{"compound": "ordered SnS₀.₆Se₁.₄", "space_group": "P3m1", "system": "(0001) plane strained biaxially by -1.5%", "method": "SevenNet-0+D3(BJ) (machine-learned potential)", "average volume per atom [Å³ per atom]": 23.6}
{"compound": "HfSi₅N₈", "space_group": "Pm", "method": "PBEsol", "ΔEf [eV per atom]": -1.21}
{"compound": "Pd₂Si", "space_group": "P6₃/mmc", "system": "at 10 GPa", "measured": "Pd2Si (P-62m) at ambient pressure: volume = 13.94 Å³/atom (diffraction)", "method": "PET-OMat-S (machine-learned potential)", "average volume per atom [Å³ per atom]": 13.7}
{"compound": "SnPbSi", "space_group": "Pm", "method": "PET-MAD-S 1.6 (machine-learned potential)", "lowest Γ-point phonon frequency excluding acoustic modes (imaginary reported as negative) [cm⁻¹]": 27.18}
{"compound": "TiNiCl₆", "space_group": "R3", "system": "(0001) plane strained biaxially by +3%", "method": "revPBE", "largest local spin magnetic moment μ_spin [Bohr magnetons]": 1.437}
{"compound": "MnCuSb", "space_group": "I4̄m2", "system": "(001) plane strained biaxially by +2%, remaining dimensions unchanged", "method": "PBE", "nearest-neighbor distance averaged over all atoms [Å]": 2.674, "shortest Sb–neighbor distance in the first coordination shell [Å]": 2.674, "distance from antimony to the furthest atom in its first coordination sphere [Å]": 2.674}
{"compound": "Sn₃TiS₇Te", "space_group": "R3m", "method": "PET-MAD-S 1.6 (machine-learned potential)", "elastic constant C44 [GPa]": 26.65}
{"compound": "ScTaO4", "space_group": "P-4m2", "method": "PBE", "ΔEf [eV per atom]": -3.10}
{"compound": "Li₅NCl₂", "space_group": "R3̄m", "system": "at 6 GPa", "method": "PET-MAD-S 1.6+D3(BJ) (machine-learned potential)", "remark": "without LO-TO splitting", "highest optical phonon frequency at Γ [cm⁻¹]": 787}
{"compound": "Bi2O2Se", "space_group": "I4/mmm", "system": "-4.5% uniaxial strain along [001], other dimensions held", "method": "PBEsol", "theoretical direct band gap [eV]": 1.378}
{"compound": "SnTiBa₂O₆", "space_group": "P4/mmm", "method": "HSEsol", "theoretical band gap [eV]": 3.87}
{"compound": "fcc Co", "measured": "bulk modulus = 187 GPa (fcc)", "method": "SevenNet-l3i5 (machine-learned potential)", "bulk modulus [GPa]": 99}